First-principles data

LaSBr (space group P2_1/c) was studied in r²SCAN, where its ΔHf equals -2.4 eV atom⁻¹. CuCd2Mn3O8 (space group P-1) was studied in r²SCAN, where its maximum local magnetic moment equals 3.28 μ_B, its volume magnetization μ0M equals 0.72 T and its lowest energy among non-FM spin configurations, referenced to FM equals -28 meV per magnetic atom. MnNiCu (space group P4mm) was studied in r²SCAN, where its mass density equals 8.09 g/cm3, its E_hull (compound itself excluded from the hull) equals 63 meV per atom and its E_coh equals 4.06 eV atom⁻¹. Within r²SCAN, MgIrB (space group P6_222) is found to have a ΔHf of -0.5 eV atom⁻¹. Within vdW-DF-cx, TlRhSnBr6 (space group R3) is found to have a ΔHf of -0.6 eV atom⁻¹. CaFeO3 (space group R-3c) (double counting: following, kelvin: 600) was studied in PBEsol+DMFT at 600 K, paramagnetic, where its DMFT band gap in the paramagnetic phase equals 0.0 eV, its largest screened local moment along one axis from paramagnetic DMFT equals 3.7 μ_B and its highest DMFT-calculated instantaneous local moment along the quantization axis equals 3.90 μ_B. Within GGA-PBE, defect chalcopyrite Hg2SnSe4 (space group I-4) is found to have a magnetic moment per atom of 0.0 μB per atom. MnCoGa2 (space group P-3m1) was studied in r²SCAN, where its magnetic moment per atom equals 0.0 μB per atom. Experimentally, MnCoGa2 (Fm-3m) has a saturation moment per atom of 0.335 μB (5 K, magnetometry). NiMnF6 (space group P-31c) was studied in r²SCAN+U, where its ΔHf equals -2.4 eV atom⁻¹. Within GGA-PBE, MoS2 (space group Imm2) is found to have a magnetic moment per atom of 0.0 μB per atom. Within r²SCAN+U, Cs2Mn3Br8 (space group P-3m1) is found to have a mass density of 3.37 g/cm3 and an E_hull (compound itself excluded from the hull) of 123 meV per atom. KRuAs (space group P4/nmm) was studied in r²SCAN, where its mass density equals 4.00 g/cm3, its E_hull (compound itself excluded from the hull) equals -23 meV per atom, its E_coh equals 3.81 eV atom⁻¹ and its electronic density of states at the Fermi level N(EF) equals 0.42 per eV per atom. Within r²SCAN+U, MnScO3 (space group R3) is found to have a calculated band gap Eg of 0.8 eV. Within DD-r²SCANH with spin-orbit coupling, orthorhombic CsAgCl2 is found to have a calculated band gap Eg of 5.4 eV. Experimentally, it has an optical gap of 4.38 eV (powder, indirect, microcrystals grown with NaCl additive (Na/Ag = 0.5), Tauc plot). Cs4P2O7 (space group Amm2) was studied in r²SCAN, where its mass density equals 4.06 g/cm3, its E_hull (compound itself excluded from the hull) equals 42 meV per atom and its E_coh equals 4.62 eV atom⁻¹. Within r²SCAN, Zr2CN (space group R-3m) is found to have a mean atomic volume of 13 Å³/atom.